First-principles data

With r2SCAN+rVV10, we obtain for Cu2GeSeTe2 (space group #44) a V/N of 25 Å³ per atom.

With HSE06+D3, we obtain for F5OPSi (space group #8) a V/N of 16 Å³ per atom.

With HSE, we obtain for N6NaSr2TaZr2 (space group #12) a V/N of 14 Å³ per atom.

In the lab, MoO4Zn (P-1) shows a volume of 14.27 Å³/atom (diffraction). Calculations on MoO4Zn (space group #2) with r²SCAN yield a V/N of 14 Å³ per atom.

Calculations on Ca2GeSi3 (space group #44) with r²SCAN yield a V/N of 21 Å³ per atom.

With r²SCAN, we obtain for O12V7 (space group #148) a V/N of 10 Å³ per atom.

With r2SCAN+rVV10, we obtain for CsCu2NbTe4 (space group Ama2) a V/N of 32 Å³ per atom.

Measurements on NiV2O6 (P-1) find a volume of 10.88 Å³/atom (diffraction). Calculations on NiV2O6 (space group R3) with r2SCAN+U yield a V/N of 11 Å³ per atom.

Calculations on CaDyTiNbO4N2 (space group Pc) with MS2 yield a V/N of 12 Å³ per atom.

As measured, AlO4V2 (Fd-3m) has a volume of 9.82 Å³/atom (diffraction). Calculations on AlO4V2 (space group #141) with r2SCAN+U yield a V/N of 10 Å³ per atom.

Calculations on GeHf4N3 (space group #194) with r2SCAN+rVV10 yield a V/N of 13 Å³ per atom.

With r²SCAN, we obtain for BeNiP (space group #216) a V/N of 11 Å³ per atom.